C2HN3PbS (Pbca): theory against experiment

Volume. Calculations give 15.11 Å³/atom with r2SCAN+rVV10. Experiment gives 15.30 Å³/atom (296 K, diffraction).